Calculations on BaGd₂ZnO₅ (space group Pnma) with RPBE yield a spin moment of Gd of 6.82 μB.
In the lab, GdN (Fm-3m) shows an ordered moment of 7 μB (film, 79.4 nm, for Gd, SQUID saturation magnetisation). With rVV10, we obtain for rock-salt gadolinium nitride a spin moment of Gd of 6.86 μB.
Calculations on K₃GdF₆ (space group P2₁/c) with r²SCAN yield a spin moment of Gd of 6.83 μB.
With r2SCANh, we obtain for alpha-gadolinium dicarbide a spin moment of Gd of 6.97 μB.
With vdW-DF3-opt2, we obtain for GdPd3 (space group Pm-3m) a spin moment of Gd of 6.93 μB.
With r2SCANh, we obtain for GdIn₃ (space group Pm3̄m) a spin moment of Gd of 7.22 μB.
With AM05, we obtain for Gd(NO3)(OH)2 (space group P21) a spin moment of Gd of 6.83 μB.
Calculations on GdPd (space group Cmcm) with r2SCAN0 yield a spin moment of Gd of 7.20 μB.
With HSE06, we obtain for GdAgGe (space group P6̄2m) a spin moment of Gd of 7.11 μB.
Calculations on C15 GdPt₂ with r²SCAN yield a spin moment of Gd of 7.10 μB.
Calculations on C15 GdFe₂ (space group Fd3̄m) with r2SCAN0 yield a spin moment of Gd of 7.87 μB and a spin moment of Fe of 3.17 μB.
Calculations on Ba₂GdInTe₅ (space group Cmc2₁) with PBE yield a spin moment of Gd of 6.91 μB.
With HSE06, we obtain for perovskite gadolinium manganite a spin moment of Gd of 6.87 μB and a spin moment of Mn of 3.29 μB.
With revPBE+D3, we obtain for GdAs (space group Fm-3m) a spin moment of Gd of 6.93 μB.
With optB88-vdW, we obtain for Gd₄GaSbS₉ (space group Aea2) a spin moment of Gd of 6.88 μB.
With PBE+D3, we obtain for GdPdBi (space group F4̄3m) a spin moment of Gd of 6.96 μB.
Calculations on Gd2CuO4 (space group I4/mmm) with r2SCAN+U yield a spin moment of Gd of 6.85 μB and a spin moment of Cu of 0.56 μB.
With optB88-vdW, we obtain for scheelite-type lithium gadolinium fluoride a spin moment of Gd of 6.83 μB.
With RPBE, we obtain for CsGdHgSe3 (space group Cmcm) a spin moment of Gd of 6.89 μB.
Calculations on gadolinium monosilicide (GdSi) (space group Pnma) with vdW-DF-cx yield a spin moment of Gd of 7.03 μB.
Experimentally, GdB6 (Pm-3m) has an ordered moment of 6.9 μB (for Gd, by neutron diffraction). With BLYP, we obtain for gadolinium hexaboride (GdB₆) (space group Pm3̄m) a spin moment of Gd of 6.73 μB.
When GdNi (Cmcm) is measured, the ordered moment is 0.12 μB (for Ni, roughly, spin and orbital parts together, opposite to the Gd moments, at 25 K, by x-ray magnetic circular dichroism, on a polycrystal). Calculations on GdNi (space group Cmcm) with B3LYP yield a spin moment of Gd of 7.10 μB and a spin moment of Ni of 0.09 μB.
Calculations on GdIr₂ (space group Fd3̄m) with PBEsol yield a spin moment of Gd of 6.97 μB.
Calculations on cubic gadolinium oxide with B3LYP yield a spin moment of Gd of 6.87 μB.
With BLYP, we obtain for C15 GdRh₂ a spin moment of Gd of 6.96 μB.
With r2SCANh, we obtain for GdRu₂ (space group P6₃/mmc) a spin moment of Gd of 7.28 μB and a spin moment of Ru of 0.89 μB.
With r2SCAN0, we obtain for CsGdZnTe3 (space group Cmcm) a spin moment of Gd of 7.07 μB.
With rev-vdW-DF2, we obtain for gadolinium orthoferrite (GdFeO₃) (space group Pnma) a spin moment of Gd of 6.79 μB and a spin moment of Fe of 3.50 μB.
In experiments on GdAlO3 (Pnma), the ordered moment is 6.1 μB (for Gd, below 0.83 of the Néel temperature, neutron diffraction). With PBE, we obtain for gadolinium aluminate perovskite (space group Pnma) a spin moment of Gd of 6.80 μB.
With PBE, we obtain for GdScS₃ (space group Pnma) a spin moment of Gd of 6.89 μB.
With vdW-DF-cx, we obtain for CsGdCdSe₃ (space group Cmcm) a spin moment of Gd of 6.89 μB.
Calculations on gadolinium iron borate (GdFe₃(BO₃)₄) (space group R32) with r2SCANh yield a spin moment of Gd of 6.92 μB and a spin moment of Fe of 4.04 μB.